Computed values

Q: What does HSE06 give for NaAgSe [P4/nmm]?
A: The computed smallest direct gap is 0.94 eV and the computed E<sub>g</sub> (with SOC) is 0.85 eV.

Q: What does HSE06 give for Sb<sub>4</sub>Se<sub>3</sub>S<sub>3</sub> [#11]?
A: The computed smallest direct gap is 1.64 eV, the computed E<sub>g</sub> (with SOC) is 1.48 eV and the computed minimum direct band gap with spin-orbit coupling is 1.59 eV.
As measured, Sb4Se3S3 (alloy, Pnma) has a band gap of 1.33 eV (nanostructure, optical absorption).

Task: estimate the HSE06 result for Na2InTiS4 [P2/m].
Answer: computed smallest direct gap 1.74 eV

Task: estimate the HSE06 result for AmCuBaS<sub>3</sub> [#63].
Answer: computed smallest direct gap 1.72 eV

Q: What does HSE06 give for V<sub>2</sub>TaTlO<sub>8</sub> [#62]?
A: The computed smallest direct gap is 3.94 eV, the computed E<sub>g</sub> (with SOC) is 3.92 eV and the computed minimum direct band gap with spin-orbit coupling is 3.92 eV.

Q: What does HSE06 give for LiGdC<sub>2</sub>O<sub>6</sub> [#15]?
A: The computed smallest direct gap is 6.93 eV.

Q: What does r²SCAN+rVV10 give for BiSe2 [C2/m]?
A: The computed smallest direct gap is 0.83 eV and the computed E<sub>g</sub> (with SOC) is 0.28 eV.

Task: estimate the HSE06 result for Sn<sub>2</sub>CaO<sub>5</sub> [#63].
Answer: computed smallest direct gap 3.30 eV, computed E<sub>g</sub> (with SOC) 3.24 eV and computed minimum direct band gap with spin-orbit coupling 3.30 eV